[PET-OMAD-S (machine-learned potential)] gamma-ZrH (P4_2/mmc, #131): volume = 12.7 Å^3/atom; vs experimental value: volume 13.01 Å³/atom (diffraction)
[DFT (PBE)] TaVSi4 (P2, #3): volume = 13.8 Å^3/atom
[MACE-MPA-0 (machine-learned potential)] MgCd3Zn2O6 (P3m1), P3m1 order with 12% unlike pairs: volume = 14.6 Å^3/atom
[DFT (PBEsol)] RuCoSi2 (P21), -4.5% biaxial strain in the (001) plane: volume = 11.4 Å^3/atom
[PET-OMat-S (machine-learned potential)] Ba (Fm-3m): volume = 65.4 Å^3/atom; vs experimental value: Ba (Im-3m): volume 62.50 Å³/atom (5 K, diffraction)
[DFT (PBE)] HfSiO4 (Cmmm, #65): volume = 10.3 Å^3/atom; vs experimental value: HfSiO4 (I41/amd): volume 10.73 Å³/atom (diffraction)
[PBE+D3] InAl2Sb3 (P3m1): volume = 31.8 Å^3/atom
[rev-vdW-DF2] SnGe3Te4 (Pm, #6), ε_biax = +3% in the (001) plane: volume = 30.5 Å^3/atom